Simulation summary

Cr in an interstitial position in zinc-blende SiGe (ordered alloy, ground-state structure in each charge state) was studied in HSE06 (remark: not checked against measurements), where its isotropic principal value of the elastic dipole (positive if it expands the crystal) (charge +1, Fermi level at the valence band top) equals 6.1 eV. Within ωB97X-D3(BJ), gaseous Pt(O2CH)⁻ (singlet, rearranged, anion of: (formato)platinum) is found to have a Hirshfeld charge on the Pt atom of -0.42 e. The reaction HfCl4 → HfCl3* + Cl* (dissociative adsorption) on clean (101) facet of anatase TiO₂ (1.16 nm² supercell) was studied in transition-state theory on RPBE//r2SCAN+rVV10 (remark: r2SCAN+rVV10 missed its lab check on barriers; a higher saddle may lie on the way), where its log10 of the rate constant of crossing the barrier in s⁻¹ (from the adsorbed state, 100 °C) equals 8.7, its log10 of the rate constant of crossing the barrier in s⁻¹ (from the adsorbed state, 200 °C) equals 9.7 and its log10 of the rate constant of crossing the barrier in s⁻¹ (from the adsorbed state, 300 °C) equals 10.4. an added Ir atom in a-NbN (seeded in the largest open-volume sites and relaxed, site-averaged) was studied in r2SCAN (remark: this method missed its lab check; a learned potential made the glass; other atoms move most in some hops; the glass settled further at some sites; single hops understate the barrier to diffusion), where its barrier of the easiest single hop equals 1.88 eV and its solution energy at the easiest hop's saddle (against bulk Ir) equals 2.54 eV. The reaction Ru(chd)(CO)3 → Ru(chd)(CO)2* + CO* (Ru(chd)(CO)3 = tricarbonyl(1,3-cyclohexadiene)ruthenium) at a full inhibitor layer of aniline (bound by aniline → C6H6N* + ½ H2; 1.9 per nm²), less one molecule per cell, on bare (0001) face of ruthenium (1.57 nm² slab cell, gas phase at 10 Pa) was studied in transition-state theory on optB88-vdW//r2SCAN+rVV10 (remark: not checked against measurements; with estimated vibrations), where its log10 of the net rate per site in s⁻¹, ignoring competing reactions (150 °C) equals 4.2, its log10 of the net rate per site in s⁻¹, ignoring competing reactions (250 °C) equals 4.1 and its log10 of the net rate per site in s⁻¹, ignoring competing reactions (350 °C) equals 4.0. H in an interstitial position neighboring Al replacing Hf in m-HfO₂ (charge +1, spin 1/2, about C1 symmetry, nucleus: O with 1 Al at 1.99 Å and 3 Hf at 2.21 to 2.61 Å, 2.47 Å from the atom with the most spin) was studied in HSE06 (remark: a lower, rearranged state exists), where its isotropic ¹⁷O hyperfine coupling a equals -21.4 MHz, its axial ¹⁷O hyperfine coupling b (A∥ = a + 2b) equals -19.2 MHz, its quadrupole coupling eQVzz/h of ¹⁷O equals -2.26 MHz, its field-gradient asymmetry η equals 0.86, its net spin on the atom (in its Voronoi cell) equals 0.114 electrons and its net s spin on the atom (in its PAW sphere) equals 0.004 electrons. Within r2SCAN+rVV10 on rescaled rev-vdW-DF2 geometries, Ga_Ir in IrSi(011) (Si-terminated, site depth 0.8 Å) (b < a < c setting, Ga relaxes off-site) (remark: the same calculation in rev-vdW-DF2 missed its lab check on pure metals) is found to have a substitution energy (Ga taken from gaseous GaH3 minus 3/2 H2, Ir returned to solid Ir) of -0.89 eV. Within r2SCAN, Ge replacing N in wurtzite AlN in P6₃mc (M_tot = 1 μ_B at q = +4, M_tot = 2 μ_B at q = +3) (remark: one charge is never the lowest (negative U); an unsure charge correction; this method missed its lab check) is found to have a transition level above valence band (+4/+3) of 0.08 eV and a transition level below conduction band (+4/+3) of 4.82 eV. Within r2SCAN, a Ga atom (bonded to 4 O; 1.90 Å from the defect) at an O vacancy (charge 0; the missing O was bonded to 1 In and 2 Ga; nearest metals Ga at 1.6 Å, Ga at 1.9 Å, In at 2.0 Å, Ga at 3.2 Å and In at 3.2 Å) in amorphous InGaO_x (In/Ga = 3/1) (remark: not checked against measurements; a learned potential made the glass; with the core hole its sign may differ) is found to have an initial-state Ga 1s binding-energy shift (relative to its element's mean in the defect-free film) of 0.71 eV and an initial-state Ga 1s binding-energy shift (relative to the same atom without the defect) of 0.39 eV. Within ωB97M-V/SMD//B3LYP-D4, the aqueous cleavage of the Si-O bond of Si(OH)2(O⁻)-OSiH3 (a cluster model of SiO2 in an alkali) by OH⁻ (microsolvated by 3 extra waters, 1 mol/L etchant, associative route) (remark: this method missed its lab check; continuum solvation is poor at so high a charge) is found to have a gas-phase electronic part of the Gibbs energy barrier at 25 °C of 181.7 kJ/mol, a continuum solvation part of the Gibbs energy barrier at 25 °C of -198.4 kJ/mol, a zero-point part of the Gibbs energy barrier at 25 °C of 12.8 kJ/mol, a thermal enthalpy part of the Gibbs energy barrier at 25 °C of -3.8 kJ/mol and an entropic (-TΔS) part of the Gibbs energy barrier at 25 °C of 61.1 kJ/mol. Within CCSD(T)//ωB97X-D3(BJ), gaseous MoOClI (name: chloroiodooxomolybdenum) (remark: not checked against measurements; probably a little low, as the bonds to iodine come out too short) is found to have a vertical electron affinity of 2.11 eV and an anion vertical detachment energy of 2.25 eV. gaseous GeOF2⁻ (doublet, anion of: difluorooxogermanium) was studied in ωB97X-D3(BJ), where its zero-point energy equals 0.167 eV. the reaction Ti(N(CH3)2)2NCl* → Ti(N(CH3)2)2N* + Cl* on N/Ti-terminated TiN(100) was studied in harmonic transition-state theory on optB88-vdW//rev-vdW-DF2 (remark: the same calculation in rev-vdW-DF2 missed its lab check on barriers), where its log10 of the forward rate constant in s⁻¹ (200 °C) equals 4.2, its log10 of the forward rate constant in s⁻¹ (300 °C) equals 5.8, its log10 of the forward rate constant in s⁻¹ (400 °C) equals 6.9 and its log10 of the backward rate constant in s⁻¹ (300 °C, per site at unit coverages) equals 9.4. Within PBEsol (partly with r2SCAN force constants) + T-matrix and Boltzmann transport, C replacing Mg in rock-salt MgO (1 × 10²⁰ defects per cm³ in the -2 charge state, 2 unpaired spins each, carbon displaced to an interstitial-like position next to its vacated site, excluding scattering by free carriers) (remark: the same calculation in r2SCAN missed its lab check on dopants that give free carriers; leaves out scattering by the defect's spin or reorientation) is found to have a lattice thermal conductivity at 300 K (with only the defect's mass change) of 51.8 W/(m K). Within r2SCAN, a pair of substitutional fluorine atoms on the Cu sublattice of Cu in Fm3̄m (108-site supercell, 2.45 Å apart, on lattice sites 2.53 Å apart, sharing no host neighbours) (remark: this method missed its lab check on indium's pairs in Cu and Ag) is found to have a binding energy (positive if they attract) of 0.592 eV. Within DD-RSH-CAM, Al replacing Ba in rhombohedral BaTiO₃ in R3m (remark: this charge state isn't settled) is found to have a distance from the Al atom to its nearest neighbour, O (charge +1) of 1.81 Å, a displacement of the Al atom from the lattice site (charge +1) of 1.43 Å, a distance from the Al atom to its nearest neighbour, O (charge 0) of 1.80 Å, a displacement of the Al atom from the lattice site (charge 0) of 1.41 Å, a distance from the Al atom to its nearest neighbour, O (charge -1) of 1.83 Å and a displacement of the Al atom from the lattice site (charge -1) of 1.08 Å. HfCl4 adsorbed on a full inhibitor layer of 2,2,6,6-tetramethyl-3,5-heptanedione (enol) (bound by Hthd + OH* → C11H19O2* + H2O; 1.4 per nm²) on a-SiO₂ with an OH site density of 4.1 sites/nm² (surface cell area 1.45 nm²) was studied in r2SCAN+rVV10 (remark: not checked against measurements; one patch of a glass that a learned potential made; the reference layer relaxed to a lower form; the slab has a lower form), where its molecular adsorption energy (negative if bound) equals -1.02 eV. Within r2SCAN+rVV10, the reaction Si-H + H2 → Si-H + H2 of one molecule with one Si-H bond in a-SiC:H with 42 at.% H (modeled as Si₄₀C₄₄H₆₀) (at one 1.47 Å bond picked for a low transition state, with the attacked Si bonded to 1 H and 3 C, and the leaving H to 1 Si, in the product) (remark: the glass is a bond-switching model) is found to have a Bader charge of the attacked Si of 2.72 e and a Bader charge of the molecule's attacking H of -0.67 e. Within r2SCAN ΔSCF, Sn replacing Zn neighboring In replacing Zn in zincite (ZnO) (charge +1, atom: In with 4 O at 2.07 to 2.12 Å, part of the defect) (remark: such values missed their lab check, which had only other elements; less sure, as charge may have moved towards the hole) is found to have a core-level In 3d binding-energy shift (relative to In on Zn's site at charge +1) of -0.41 eV and a final-state (screening) part of the In 3d shift (relative to In on Zn's site at charge +1) of -0.38 eV. Within r2SCAN ΔSCF on r2SCAN+rVV10 geometries, a surface Al atom (bonded to 6 Ru and 4 Al, and to Cl of the adsorbate; level with the adsorbate-free surface's top heavy atom) beside adsorbed atomic Cl on bare RuAl(110) (coverage 1.00 per nm²) (remark: its lab check passed, but had no case like this; its calibration, in a metal, may not carry over) is found to have a core-level Al 2p3/2 binding energy (from the Fermi level, calibrated to one measured line) of 72.29 eV. Within r2SCAN, Ca on Ga's site in ZnInGaO4 in R3m (ordered model, charge -1) is found to have a distance from Ca to O (the 3 nearest O) of 2.17 Å, a stretching force constant between Ca and O (the 3 nearest O) of 7.3 eV/Å², a distance from Ca to O (the 4th nearest O) of 2.20 Å, a stretching force constant between Ca and O (the 4th nearest O) of 5.9 eV/Å², a distance from Ca to O (the 5th nearest O) of 2.25 Å and a stretching force constant between Ca and O (the 5th nearest O) of 4.6 eV/Å². V_O at the 180° (100) domain wall in orthorhombic Pca2_1 ZrO₂ (with the tetragonal pattern reversed and the polar layers in register, charge 0, defect at (0.25, 0.75, 0.25) of the non-polar parent's cell, 3-fold O site, one defect per 51 Å² of wall, wall moving with oxygen crossing the cation plane) was studied in HSE06 on r2SCAN+rVV10 geometries (remark: not checked against measurements), where its barrier for the same area of wall without the defect equals 0.079 eV. O replacing N in wurtzite GaN in P6₃mc (lowest-energy configuration for each charge state) was studied in HSE06 (remark: not checked against measurements), where its lowest principal value of the elastic dipole (positive if it expands the crystal) (charge +1, Fermi level at the valence band top) equals -1.0 eV, its middle principal value of the elastic dipole (positive if it expands the crystal) (charge +1, Fermi level at the valence band top) equals 1.9 eV and its highest principal value of the elastic dipole (positive if it expands the crystal) (charge +1, Fermi level at the valence band top) equals 1.9 eV. Within PBE0-D3(BJ) on r2SCAN+rVV10 geometries, the reaction Ge-S + H2O → Ge-OH + H-S of one molecule with one Ge-S bond in amorphous GeS2 (mean over 3 typical bonds) (remark: barely checked against measurements; a learned potential made the glass; probably about 0.2 eV too low, to judge by coupled cluster on molecules; a higher saddle may lie on the way; at some sites a higher saddle may lie on the way; at some sites it includes the molecule's move from another atom, where it may react more easily) is found to have an activation barrier (from the molecule's lowest state beside the bond) of 1.03 eV. CH_ads + O_ads → OH_ads + C_ads on the (111) surface of nickel was studied in optB88-vdW//rev-vdW-DF2 (remark: the same calculation in rev-vdW-DF2 missed its lab check), where its activation barrier from the separately adsorbed reactants equals 1.86 eV. Within r2SCAN ΔSCF, a Ti atom (bonded to 1 O at 1.98 Å and 5 N at 2.04 to 2.20 Å; 3.1 Å from the defect's centre; in the electrode's outer plane) at C on O's site (0.8 Å outside the electrode's outer plane) in a stack of (010)-oriented monoclinic ZrO₂ between two (001)-oriented TiN electrodes with O added at an areal density of 5.5 nm⁻² (remark: atoms' shifts narrowly missed their lab check; one small model of the interface; includes a wider rearrangement of the stack; atoms move off their sites) is found to have a core-level Ti 2p3/2 binding energy (from the Fermi level, calibrated to one measured line) of 455.80 eV and a core-level Ti 2p binding-energy shift (relative to the mean line inside the electrode without the defect) of 0.76 eV. Within harmonic transition-state theory on r2SCAN+rVV10//rev-vdW-DF2, breakdown of Al(CH₂CHCH₂)I₂ already adsorbed on Al/Rh-terminated RhAl(110) into AlI₂* and CH₂CHCH₂* (remark: the same calculation in rev-vdW-DF2 missed its lab check on barriers; a pose with a barely broken bond is lower) is found to have a log10 of the backward rate constant in s⁻¹ (300 °C, per site at unit coverages) of 3.7. Within TASK on r2SCAN geometries, a 3C-SiC crystal (F-43m) with 3.0×10²¹ boron atoms per cubic centimeter incorporated on 6.25% of its carbon sites (neutral dopants arranged periodically, fixed undoped r2SCAN cell, without spin-orbit interaction) (remark: not checked against measurements) is found to have a dopant scattering potential for holes (rms matrix element times cell volume, between states 1.02 Å⁻¹ apart and 0.17 eV from the band edge) of 110 eV Å³. the gas-phase dissociative electron attachment e⁻ + Ga(NEtMe)2 → Ga(NEtMe) + NEtMe⁻ was studied in ωB97M-V//ωB97X-D3(BJ) (remark: not checked against measurements), where its thermochemical threshold energy at 0 K equals 0.37 eV. Within r2SCAN+rVV10, orthorhombic antipolar HfO₂ (space group No. 61, Pbca) containing titanium on 6.25% of its cation sites (lattice-matched to the polar phase's (111) plane under -3% biaxial strain, own minimum-energy orientation, cation disorder from a single Hf₃₀Ti₂O₆₄ SQS) is found to have a mean Bader charge of Ti of 2.36 e, a mean Bader charge of Hf of 2.72 e and a mean Bader charge of O of -1.35 e. Within r2SCAN+rVV10//rev-vdW-DF2, C54 TiSi₂ in Fddd is found to have a formation energy of -0.56 eV/atom. Experiment gives it a formation enthalpy of -170 kJ/mol (give or take 0.029, by high-temperature calorimetry). Within transition-state theory on r2SCAN+rVV10, one Kr atom in hydrogenated amorphous silicon carbon nitride (SiCN:H) with 21 at.% H (model composition Si₄₆N₃₂C₂₆H₂₈) (one cell's bottleneck, 8 Si/4 C/4 N ring, center 1.57 Å from nearest pristine-glass atom, min. contact 2.20 Å (Kr–H)) (remark: not checked against measurements; the glass is a bond-switching model; uncertain by an order of magnitude or more; a real film may be far more permeable) is found to have a log10 of the permeability in mol/(m s Pa) (that cell's, dilute gas, 25 °C) of -60.1, a log10 of the permeability in mol/(m s Pa) (that cell's, dilute gas, 200 °C) of -43.2 and a log10 of the permeability in mol/(m s Pa) (that cell's, dilute gas, 400 °C) of -34.7.